Task: estimate the PBE+D3(BJ) result for tetragonal Mg2Cd3Sn3O8 (P4mm, No. 99).
Answer: average volume per atom 16 Å³/atom

Q: What does DFT-PBE give for HfTi3O8 (Immm)?
A: The average volume per atom is 11 Å³/atom.

Q: What does MACE-MPA-0 (machine-learned potential) give for Pb2ZrTiO6 (P4/mmm)?
A: The average volume per atom is 14 Å³/atom.

Q: What does GFN1-xTB (tight binding) give for hexagonal PbTe (P63/mmc, No. 194)?
A: The average volume per atom is 30 Å³/atom.
As measured, PbTe (Fm-3m) has a volume of 33.60 Å³/atom (diffraction).

Q: What does PET-OMat-S (machine-learned potential) give for GdScTe2 (R-3m) (-1.6% uniaxial strain along [1-100])?
A: The average volume per atom is 28 Å³/atom.

Q: What does PET-OMAD-S (machine-learned potential) give for tetragonal ordered Si0.5Ge0.5 (I-4m2, No. 119) (-0.8% biaxial strain in the (001) plane)?
A: The average volume per atom is 21 Å³/atom.

Q: What does PET-OMat-S (machine-learned potential) give for rhombohedral Ni2H (R-3m, No. 166) (+1% uniaxial strain along [0001])?
A: The average volume per atom is 8 Å³/atom.

Q: What does MACE-MPA-0 (machine-learned potential) give for B27 TiSi?
A: The average volume per atom is 15 Å³/atom.

Q: What does DFT-PBEsol give for beta-InGaO3 (+0.8% biaxial strain in the (001) plane)?
A: The average volume per atom is 13 Å³/atom.
As measured, unstrained InGaO3 (P63/mmc) has a volume of 11.42 Å³/atom (diffraction).

Task: estimate the GFN1-xTB (tight binding) result for CoNiSi4 (P4/mmm) (-1.2% biaxial strain in the (001) plane).
Answer: average volume per atom 14 Å³/atom

Task: estimate the PET-MAD-S 1.6+D3(BJ) (machine-learned potential) result for Mo4SSe7 (P3m1) (-2% biaxial strain in the (0001) plane).
Answer: average volume per atom 20 Å³/atom

Q: What does GFN1-xTB (tight binding) give for monoclinic WMo3S6Se2 (Cm, No. 8) (+3% biaxial strain in the (100) plane) (remark: doubtful: it relaxed to a cell whose proportions differ from the given one's by over 8%)?
A: The average volume per atom is 19 Å³/atom.